| compound | symmetry | case | measured | functional | remark | result |
|---|---|---|---|---|---|---|
| Al2Ca3Ge3O12 garnet | - | - | density 4.37 g/cm³ (garnet, powder, buoyancy in n-octane) | DFT (r2SCAN) | - | D_calc 4.35 g/cm^3; energy relative to the most stable decomposition products -50 meV atom⁻¹; E_coh 5.72 eV per atom |
| Si8O17 | No. 25 | - | - | DFT (r2SCAN) | - | V/N 22 Å3/atom |
| CsYS2 | R-3m | - | - | hybrid DFT (HSE06) | - | calculated minimum vertical gap between the valence and conduction bands 3.69 eV; calculated band gap with SOC 3.02 eV |
| Ba3TiO5 | P3121 | - | - | hybrid DFT (HSE06) | - | total magnetic moment per atom 0.0 μB per atom |
| Sn3CuRh2Zr3 | No. 44 | - | - | DFT (r2SCAN) | - | average formation energy E_f for a vacancy set 2.46 eV |
| PdBi2O4 | No. 130 | - | volume 15.68 Å³/atom (diffraction) | DFT (r2SCAN) | - | V/N 16 Å3/atom |
| SnCaAs2 | No. 122 | - | - | DFT (r2SCAN) | - | ion-clamped dielectric constant (r²SCAN) 9.16 |
| Ca2RbCs2F7 | No. 139 | - | - | r²SCAN+rVV10 | - | V/N 19 Å3/atom |
| Sr2YTaO6 | P21/c | (001) surface | - | band alignment (HSE06, as a correction to r²SCAN) | from the mean of two faces 1.4 eV apart; about 1.6 eV less on a face of like energy | conduction-band discontinuity ΔEC with respect to GaN (HSE06 hybrid functional) 2.76 eV |
| Mo2V2O11(001) surface | No. 59 | - | - | DFT (r2SCAN) | - | γ_surf 0.2 J/m² |
| Ga2AuCuO4 | No. 187 | - | - | DFT (r2SCAN) | - | formation energy from the elements -1.4 eV per atom |
| Rh2BeO4 | No. 62 | - | - | hybrid DFT (HSE06) | - | V/N 10 Å3/atom |